Computed values

r2SCAN+rVV10 run on SO₃ (P3₁) finished: cell volume per atom = 12.8 Å3/atom; vs measured: SO3 (Pna21): volume = 14.34 Å³/atom (diffraction)
r2SCAN+U run on Mo₂FeNaO₈ (C2/c) finished: cell volume per atom = 14.8 Å3/atom
r²SCAN run on Co₄NdB (P6/mmm) finished: cell volume per atom = 12.7 Å3/atom; vs measured: volume = 12.84 Å³/atom (diffraction)
r²SCAN run on K2PdCl4 (P4/mmm) finished: cell volume per atom = 29.2 Å3/atom; vs measured: volume = 28.77 Å³/atom (diffraction)
r2SCAN+rVV10 run on Cu₂Sr₅F₁₂ (C222) finished: cell volume per atom = 15.2 Å3/atom
r2SCANh run on TlInS2-II (R-3m) finished: cell volume per atom = 24.1 Å3/atom; vs measured: volume = 23.39 Å³/atom (diffraction)
r2SCAN+rVV10 run on PbCa₂I₆ (R-3) finished: cell volume per atom = 41.0 Å3/atom
r²SCAN run on OsVO4 (I41md) finished: cell volume per atom = 10.2 Å3/atom
r2SCAN+U run on Fe₂MnO₄ (Imma) finished: cell volume per atom = 11.0 Å3/atom; vs measured: Fe2MnO4 (Fd-3m): volume = 10.96 Å³/atom (diffraction)
GGA-PBE run on La6Mg7Ag5 (P-62m) finished: cell volume per atom = 26.9 Å3/atom
r²SCAN run on Co₃KGeAs₂ (Fmmm) finished: cell volume per atom = 20.7 Å3/atom
r2SCAN+rVV10 run on Ta8CoTe (P4/nmm) finished: cell volume per atom = 18.4 Å3/atom
r²SCAN run on V₃Cr₂Se₆ (P-31m) finished: cell volume per atom = 19.2 Å3/atom
r2SCAN+rVV10 run on CdMo₂As₂ (R-3) finished: cell volume per atom = 20.4 Å3/atom
r2SCAN+U+rVV10 run on KCr(C2O4)2·2H2O (C2/m) finished: cell volume per atom = 11.3 Å3/atom; vs measured: volume = 11.79 Å³/atom (298 K, diffraction)
GGA-PBE run on RhSb₃ (Im-3) finished: cell volume per atom = 25.7 Å3/atom; vs measured: volume = 24.59 Å³/atom (diffraction)